GGA-PBEsol predicts that Li₃Al₂Bi₂ [#12] has an E_form of -0.21 eV atom⁻¹.
PBE+D3(BJ) gives ordered In₀.₇₅Ga₀.₂₅Se₀.₇₅S₀.₂₅ [#156] an E_form of -0.51 eV atom⁻¹.
r2SCAN+D3(BJ) gives GeC [P63/mmc] (remark: doubtful: it includes the strain energy of another functional's geometry) an E_form of 0.85 eV atom⁻¹.
PBE+D3(BJ) gives Bi₃SbS₃Te₃ [#160] an E_form of -0.28 eV atom⁻¹.
GGA-PBEsol gives Fe2W [P63/mmc] (remark: doubtful: it includes the strain energy of another functional's geometry) an E_form of -0.07 eV atom⁻¹.
GGA-PBE gives ordered Hf₀.₅Ti₀.₅O₂ [#4] (remark: doubtful: it includes the strain energy of another functional's geometry) an E_form of -3.19 eV atom⁻¹. Experimentally, HfTiO4 (orthorhombic alpha-PbO2 type, disordered, Pbcn) has a formation enthalpy of -2034 kJ/mol, or -3.513 eV/atom (powder, 298 K, oxide-melt solution calorimetry with tabulated oxide enthalpies).
GGA-PBE predicts that ordered AlP₀.₅Sb₀.₅ [#46] has an E_form of -0.32 eV atom⁻¹.
rev-vdW-DF2 gives SbB₃N₄ [#187] an E_form of 1.07 eV atom⁻¹.
PBE+U gives Na2Mn2F7 [Imm2] an E_form of -2.93 eV atom⁻¹.
r2SCAN+rVV10 predicts that PbGe₂Te₂Se [#1] (remark: doubtful: it includes the strain energy of another functional's geometry) has an E_form of -0.21 eV atom⁻¹.
GGA-PBE predicts that HfTa3O8 [Immm] has an E_form of -2.75 eV atom⁻¹.
GGA-PBE predicts that Pb₃Si₃N₈ [#174] has an E_form of 0.20 eV atom⁻¹.
WC gives Ga5P4As [I-4] (remark: doubtful: it includes the strain energy of another functional's geometry) an E_form of -0.37 eV atom⁻¹.
rev-vdW-DF2 predicts that Ga₂S₂Te [#109] has an E_form of -0.63 eV atom⁻¹.
GGA-PBEsol gives TiNbO₄ [#115] an E_form of -2.79 eV atom⁻¹.
optB86b-vdW predicts that Na₂CdSn [#194] has an E_form of -0.22 eV atom⁻¹.